Simulation summary

Formula	Space group	System	Theory	Result	measured
Ba$_{2}$CaP$_{2}$	Ibam	-	derived from diffusion Monte Carlo on cohesion (with LDA's fixed nodes) and from the RPA on formation and cohesion (on r2SCAN's orbitals)	shortfall of the RPA's cohesive energy 0.10 eV per atom	-
LaZn3Ga	I4mm	-	r2SCAN	density 6.92 g/cm³; energy above competing phases -9 meV/atom; cohesive energy 2.73 eV/atom; states at Fermi level 0.37 per eV per atom	-
MnGa$_{2}$Se$_{4}$	I$\bar{4}$	-	r2SCAN	bulk modulus 39 GPa	bulk modulus = 44 GPa (low-pressure tetragonal phase, high-pressure X-ray diffraction)
MgSiAsP	Cc	(20-1) surface	r2SCAN	surface energy 0.82 J/m2	-
Mn$_{3}$Pd$_{5}$	Cmmm	-	r2SCAN	largest atomic moment 4.16 μB; magnetisation 0.42 T; size of the spin polarisation at Fermi level 4 %; lead of parallel spins over the best other order -82 meV per magnetic atom	ordered moment = 3.4 μB (orthorhombic, powder, for Mn, other of two inequivalent Mn sites, neutron diffraction)
scheelite-type KRuO$_{4}$	-	-	r2SCAN	formation energy -1.23 eV/atom	-
Li2RuO3	C2/m	-	HSE06	theoretical band gap 1.38 eV	Li2RuO3 (monoclinic dimerized honeycomb (valence bond crystal), P21/m): band gap = 0.11 eV (single crystal, 300 K, infrared reflectance with Tauc-Lorentz fit)
Pb$_{2}$MnReO$_{6}$	I4mm	-	r2SCAN+U	volume 13.9 Å³/atom	-
C$_{2}$H$_{6}$TeSBr$_{4}$	P$\bar{1}$	-	HSE06	theoretical band gap 2.59 eV	-
PbSb2O6-type SrSb2O6	P-31m	(11-22) surface	r2SCAN	surface energy 1.08 J/m2	-
Fe$_{2}$Co$_{3}$Al (131)	Cmmm	-	r2SCAN	surface energy 2.61 J/m2	-
TiWP2	Imm2	(001) surface	r2SCAN	surface energy 2.22 J/m2	-